compound  symmetry  case  method  remark  result  lab value
(101̄1)-oriented Nb₅W₃ surface  R3̄m, no. 166  -  r²SCAN  -  surface energy 3.04 J/m²  -
Pt4B3  C2/c  (101) surface  r²SCAN  -  surface energy 1.14 J/m²  -
Y₃NiZn₃Ge₂  P6̄2m, no. 189  -  anisotropic Eliashberg theory in r²SCAN  -  superconducting temperature by anisotropic Eliashberg theory in r2SCAN, with any correction for spin-orbit coupling 0.2 K  -
NaCuZrS₃  Cmcm, no. 63  -  HSE  -  theoretical band gap 1.40 eV  band gap = 1.4 eV (powder, diffuse reflectance)
RaTi₆O₁₃  P1̄, no. 2  -  r²SCANh  without LO-TO splitting  highest zone-center phonon 866 cm⁻¹  -
Ca₂Pt₃Sn₅  Cmc2₁, no. 36  -  linear response in r²SCAN  -  electron-phonon coupling λ 0.26  -
Ni₁₂Ga₃Sn  Im3̄m, no. 229  -  r²SCAN  -  bulk modulus 197 GPa  -
Ca₄ZnO₅  C2/m, no. 12  -  HSE  -  volume 12.9 Å³ per atom  -
Y₂FeSbO₇  Imma, no. 74  -  HSE  -  theoretical least direct gap 3.59 eV; theoretical band gap with spin-orbit coupling 3.38 eV  -
CuRuO₄  P2/c, no. 13  -  r²SCAN  -  formation energy -0.87 eV per atom  -
YRhGa  Pnma, no. 62  -  r²SCAN  -  formation energy -0.94 eV per atom  -
AgGaTe2  I-42d  -  Boltzmann equation in r²SCAN  -  share of the lattice thermal conductivity that is tunnelling between modes at 300 K by the Boltzmann equation in r2SCAN 5.01 %; ratio of the best direction's lattice thermal conductivity to the worst's at 300 K by the Boltzmann equation in r2SCAN 1.02; lattice thermal conductivity in its worst direction at 300 K by the Boltzmann equation in r2SCAN 1.69 W/(m K); mean width of the phonons, as a share of their frequency, at 300 K by the Boltzmann equation in r2SCAN 3.10 %; mean lattice thermal conductivity in r2SCAN at 300 K 1.7 W/(m K)  thermal conductivity = 1 W/(m K) (chalcopyrite, 300 K)
ZrTi₂N  Cmmm, no. 65  -  r²SCAN  -  shear modulus 96 GPa; Young's modulus 238 GPa  -
SrZr(BO₃)₂  R3̄, no. 148  temperature: 300  HSE  -  lattice thermal conductivity in its best direction at 300 K by the Boltzmann equation in HSE06 5.28 W/(m K); mean lattice thermal conductivity with one isotope of each element at 300 K by the Boltzmann equation in HSE06 4.75 W/(m K); share of the heat-carrying phonons' scattering that is by four-phonon collisions at 300 K by the Boltzmann equation in HSE06 8.5 %; free path beyond which half of the heat is carried at 300 K by the Boltzmann equation in HSE06 19.2 nm; lattice thermal conductivity along a at 300 K by the Boltzmann equation in HSE06 5.28 W/(m K); lattice thermal conductivity along b at 300 K by the Boltzmann equation in HSE06 5.28 W/(m K)  -
β-LaSc3(BO3)4  R32  -  HSE  -  theoretical least direct gap 6.50 eV; theoretical band gap with spin-orbit coupling 6.38 eV; density 3.80 g/cm³; energy above competing phases -11 meV/atom  LaSc3(BO3)4 (phase not stated): density = 3.8 g/cm³ (single crystal)
1T-LiTiS2  P-3m1  -  r²SCAN+rVV10  -  density 3.11 g/cm³; energy above competing phases -37 meV/atom; cohesive energy 4.82 eV/atom; states at Fermi level 0.33 per eV per atom  -
layered LiCoO2  R-3m  -  HSE  -  highest vibration at Γ, without the longitudinal shift, in HSE06 632 cm⁻¹; strength of the strongest infrared line in HSE06 1400 km/mol per formula unit; strength per volume of all the infrared lines in HSE06 75.93 km/mol per Å³; share of the strongest infrared line in the strength of all, in HSE06 58 %; frequency of the strongest infrared line in HSE06 566 cm⁻¹  highest zone-centre phonon = 595 cm⁻¹ (rhombohedral layered, Raman spectroscopy)
Ba5In4Sb6  Pmmn  -  r²SCAN+rVV10  -  magnetic moment 0.00 μB per atom  -
BaBi2O(BO3)2  P63/m  -  Meep, on r²SCAN+rVV10 with the gap of HSE06  -  efficiency of a flat lens's zone at 532 nm 31.9 %  -
(201)-oriented Zr₂NbSi₂ surface  P4/mbm, no. 127  -  r²SCAN  -  work function 4.14 eV  -
Pd₅ZnP  P4/mmm, no. 123  -  r²SCAN  -  resistivity at 300 K of a square wire 8 nm wide in r2SCAN, with any correction for spin-orbit coupling 21.4 μΩ cm; Drude lifetime of the electrons at 300 K in r2SCAN, with any correction for spin-orbit coupling 18.5 fs; phonon-limited resistivity at 77 K by Ziman's formula in r2SCAN, with any correction for spin-orbit coupling 2.17 μΩ cm; plasma energy in r2SCAN, with any correction for spin-orbit coupling 4.66 eV; rise of the phonon-limited resistivity with temperature at 300 K in r2SCAN, with any correction for spin-orbit coupling 0.359 % per K; ratio of the highest to the lowest resistivity by direction in r2SCAN, with any correction for spin-orbit coupling 1.22  -
(213̄1)-oriented Rh₇B₃ surface  P6₃mc, no. 186  -  r²SCAN  -  surface energy 2.22 J/m²  -
Ta3NbW  C2/m  -  r²SCAN  -  volume 17.5 Å³ per atom  -
SrGa₃Ge  I4mm, no. 107  -  r²SCAN  -  magnetic moment 0.00 μB per atom  -
Li₃Zn₂Sn₄  P6₃/mmc, no. 194  -  r²SCAN, with independent particles  -  film's extinction coefficient k at 193 nm 2.01; film's refractive index n at 193 nm 0.53  -
Cu₂ZnSiSe₃S  P1, no. 1  temperature: 300  r²SCAN  -  lattice thermal conductivity in its best direction at 300 K by the Boltzmann equation in r2SCAN 4.77 W/(m K); mean lattice thermal conductivity with one isotope of each element at 300 K by the Boltzmann equation in r2SCAN 4.62 W/(m K); share of the heat-carrying phonons' scattering that is by four-phonon collisions at 300 K by the Boltzmann equation in r2SCAN 11.7 %; free path beyond which half of the heat is carried at 300 K by the Boltzmann equation in r2SCAN 134.8 nm; lattice thermal conductivity along a at 300 K by the Boltzmann equation in r2SCAN 4.67 W/(m K); lattice thermal conductivity along b at 300 K by the Boltzmann equation in r2SCAN 4.55 W/(m K)  -
ZrZn₂Ge₂  Cmcm, no. 63  -  r²SCAN  -  width of the hyperbolic range of photon energy 0.00 eV; chroma C* 1; lightness L* 82; redness a* -1; yellowness b* 0.0; least plasma energy over polarisations 2.78 eV  -
double perovskite tricalcium tungstate  -  -  HSE  -  static dielectric constant 26.4  static permittivity = 15.3 (polycrystal, microwave dielectric measurement)
AgCu₂NbSe₄  P4̄2m, no. 111  -  HSE06, with r²SCAN's spin-orbit correction  -  theoretical band gap in the photodiode 2.00 eV  -
BaPtBi  P-6m2  -  r²SCAN  -  magnetic moment 0.00 μB per atom  -
SiPN₃  P2₁, no. 4  -  HSE  -  lattice thermal conductivity along a at 300 K by the Boltzmann equation in HSE06 107.89 W/(m K); lattice thermal conductivity along b at 300 K by the Boltzmann equation in HSE06 119.29 W/(m K); lattice thermal conductivity along c at 300 K by the Boltzmann equation in HSE06 112.26 W/(m K); free path beyond which half of the heat is carried at 300 K by the Boltzmann equation in HSE06 291.1 nm; mean lattice thermal conductivity with one isotope of each element at 300 K by the Boltzmann equation in HSE06 113.07 W/(m K); share of the heat-carrying phonons' scattering that is by four-phonon collisions at 300 K by the Boltzmann equation in HSE06 4.3 %  -
Cd₂GeSiP₄  I4̄, no. 82  gap: HSE06, wavelength: 589, thickness: 500  r²SCAN with independent particles and HSE06's gap  -  spread of the onset of absorption between polarisations 0.22 eV; absorption coefficient at 589 nm 0.02 per μm; limiting solar efficiency of a film 500 nm thick 14.7 %; electronic permittivity by independent particles 9.64  -